Calculated properties

Q: What does PBE0 give for zinc-blende CdSe (space group F-43m)?
A: The ΔH_f is -0.8 eV per atom.
In experiments on CdSe (P63mc), the formation enthalpy is -136 kJ/mol, or -0.7048 eV/atom.

Q: What does DFT-r2SCAN give for double perovskite Ba2MgWO6 (space group Fm-3m)?
A: The ΔH_f is -3.0 eV per atom.

Task: estimate the BEEF-vdW, with its ensemble's spread result for zabuyelite (dilithium carbonate) (space group C2/c, No. 15).
Answer: ΔH_f -1.9 eV per atom
In experiments on Li2CO3 (C2/c), the formation enthalpy is -1200 kJ/mol (thermochemical compilation).

Task: estimate the DFT-PBE result for LaB4 (space group P4/mbm).
Answer: ΔH_f -0.6 eV per atom

Q: What does revPBE+D3 give for Hf₃Ge₂ (space group P4/mbm, No. 127)?
A: The ΔH_f is -0.8 eV per atom.

Task: estimate the vdW-DF-cx result for calcium titanosilicate (CaTiSiO₅) (space group C2/c, No. 15).
Answer: ΔH_f -3.2 eV per atom
In the lab, CaTiSiO5 (sphene) shows a formation enthalpy of -2603 kJ/mol (298.15 K).

Q: What does vdW-DF3-opt2 give for TbIG (Tb₃Fe₅O₁₂) (space group Ia-3d, No. 230)?
A: The ΔH_f is -2.4 eV per atom.

Q: What does revPBE+D3 give for Ba₃Dy₂P₄S₁₆ (space group Pbcn, No. 60)?
A: The ΔH_f is -1.3 eV per atom.